Computed values

When YIr2GaSi (P4/nmm) is calculated with BEEF-vdW, the DOS near E_F (about ±0.4 eV) is 0.516 states/eV per atom.
We ran SOGGA on the (101) face of V3Mo2Pd (P4/mmm) (8.7 Å slab) and found that its DOS near E_F (about ±0.2 eV) is 0.903 states/eV per atom, its spin polarization near E_F is 9.63 % and its largest atomic spin magnetic moment is 1.620 Bohr magnetons.
We ran PET-OMAD-S (machine-learned potential) on Zr2TiN (Immm) and found that its polycrystalline shear modulus in the Voigt-Reuss-Hill approximation is 60.85 GPa, its Young's modulus (Voigt–Reuss–Hill average) is 157.3 GPa, its polycrystalline Poisson's ratio ν (Hill average) is 0.293, its longitudinal sound velocity v_l (polycrystalline) is 5.807 km s⁻¹, its aggregate shear-wave velocity V_S is 3.143 km s⁻¹ and its Debye characteristic temperature from elastic data is 410.5 K.
We ran SevenNet-l3i5 (machine-learned potential) on the (100) face of Sr2CaZn9 (C2/m) (4.5 Å slab) and found that its surface energy σ is 0.40 J m⁻².
We ran DFT-LDA on the (110) face of Y2RhPd (Fm-3m) (9.7 Å slab) and found that its DOS near E_F (about ±0.2 eV) is 0.562 states/eV per atom.
When the (0001) surface of Rh2In3 (P-3m1) (5.5 Å film) is calculated with HSEsol, the computed E_gap is 0.00 eV.
When Ir8Rh2Co (C2/m) is calculated with MACE-MPA-0 (machine-learned potential) (remark: without LO-TO splitting), the highest phonon wavenumber at q = 0 (without LO–TO splitting) is 204 1/cm.
We ran HSE06 hybrid DFT on neutral V_Pd in Zr3Pd2Zn7 (C2/m) (periodic cell with 36 atoms) and found that its DOS near E_F (about ±0.4 eV) is 0.635 states/eV per atom.
We ran DFT (PBEsol) on the (010) face of SrHOBr (C2/m) (8.5 Å slab) and found that its surface energy σ is 0.41 J m⁻².
When neutral V_Sn (site 1 of 6) in ordered Sn0.6Si0.4 (Cm) (Si-rich case, periodic cell with 30 atoms) is calculated with DFT (PBEsol), the formation energy E_f is 1.15 eV.
When TaTi2W4Cr (C2/m) is calculated with HSE06 hybrid DFT, the computed E_gap is 0.00 eV.
We ran HSE06 hybrid DFT on the (100) face of ordered ZnS0.8Se0.2 (I-4m2) (5.7 Å slab) and found that its VBM depth below vacuum is 6.46 eV.
We ran MACE-MPA-0 (machine-learned potential) on V6Ir3Rh (Amm2) and found that its volume per atom is 13.5 Å3/atom.
We ran optPBE-vdW on Ag_Si in orthorhombic platinum silicide (Pnma) (1 of 16 replaced) and found that its substitutional energy is 0.46 eV.
When Sc2IrO6 (P4_2/mnm) is calculated with HSEsol+SOC, the computed E_gap is 0.00 eV.
When neutral Se_S in ordered CdS0.5Se0.5 (Pmmn) (periodic cell with 32 atoms) is calculated with HSE06 hybrid DFT, the computed maximum gap around the Fermi energy is 0.570 eV and the computed energy gap between occupied and unoccupied states is 0.570 eV.
We ran HSE12s on strontium pyrovanadate (C2/m) and found that its computed maximum gap around the Fermi energy is 5.283 eV and its computed energy gap between occupied and unoccupied states is 5.283 eV. In the lab, Sr2V2O7 (P-1) shows a band gap of 2.97 eV (powder, UV-visible absorption edge).
We ran r2SCAN meta-GGA on Hg_Zn in ordered Mg0.75Zn0.25Pt (C2/m) (1 of 4 replaced) and found that its lattice parameter a is 5.864 Å, its length of lattice vector b is 5.857 Å, its c is 7.724 Å, its mean dopant–neighbour distance over the 12 closest atoms is 2.843 Å and its change in cell volume per atom is 1.725 %.
When B_C in magnesium cyanamide (P6_3/mmc) (25% B substitution) is calculated with r2SCAN meta-GGA, the lattice parameter a is 3.244 Å, the c is 9.581 Å, the mean dopant–neighbour distance over the 2 closest atoms is 1.326 Å and the change in cell volume per atom is 0.517 %.
We ran HSE12s on the (001) face of Ti3Ni (Cmcm) (8.2 Å slab) and found that its work function is 3.83 eV.
When As substituting for N (3-fold site) in W2N3 (P63/mmc) (1 in 24) is calculated with r²SCAN+rVV10, the DOS near E_F (about ±0.4 eV) is 0.300 states/eV per atom.
We ran PBEsol+DMFT on MnO2 (Fd-3m) (remark: not the ground state) and found that its largest screened d-shell local moment in the paramagnetic phase is 2.932 Bohr magnetons and its largest instantaneous d-shell moment m_inst is 3.138 Bohr magnetons.
When Y2AlCo2Ir (C2/m) is calculated with DFT-LDA (remark: doubtful: it includes the strain energy of another functional's geometry), the formation energy referenced to the R-3m phases of Y2AlCo3 and Y2AlIr3 is -21.73 meV per atom.
When Fe2Au4Pd3 (C2/m) is calculated with r²SCAN+rVV10, the magnetization M is 0.82 μ_B/atom.
When the (11-20) face of MgTi4InN2 (P-6m2) (7.6 Å slab) is calculated with DFT (PBEsol), the work function is 3.50 eV.
When the (010) face of Hf4NbC2N3 (Cm) (4.5 Å slab) is calculated with r2SCAN meta-GGA, the average nearest-neighbor distance ⟨d_NN⟩ is 2.186 Å, the geometric slab thickness excluding atomic radii is 2.568 Å and the closest atom–atom distance is 2.139 Å.
We ran DFT-LDA on P_Se (2-fold site) in Ag2TeSe4 (Pbam) (1 of 16 replaced) (remark: doubtful: the cells may differ in a second way, such as a distortion that only some of them made, so their differences needn't come from the stated change) and found that its DOS near E_F (about ±0.4 eV) is 0.401 states/eV per atom.
When BiSb11Te12 (Pm) (dopants on nearby sites) is calculated with r²SCANh (remark: doubtful), the computed energy gap between occupied and unoccupied states is 0.162 eV.
We ran vdW-DF3-opt2 on the (10-10) face of Ti2RuAl3 (P6_3/mmc) (8.8 Å slab) and found that its DOS near E_F (about ±0.2 eV) is 1.101 states/eV per atom.
When Y3BiMo4N12 (C2) is calculated with HSE06 hybrid DFT, the computed E_gap is 2.22 eV.
When neutral S_Te in VSnS3Te (P3m1) (periodic cell with 24 atoms) is calculated with r²SCAN+D3(BJ), the DOS near E_F (about ±0.4 eV) is 0.315 states/eV per atom, the spin polarization near E_F is 71.76 %, the total magnetization of the cell is 4.649 Bohr magnetons and the largest atomic spin magnetic moment is 1.419 Bohr magnetons.
When Mo3Se3I (R-3) is calculated with OFR2, the DOS near E_F (about ±0.4 eV) is 0.505 states/eV per atom.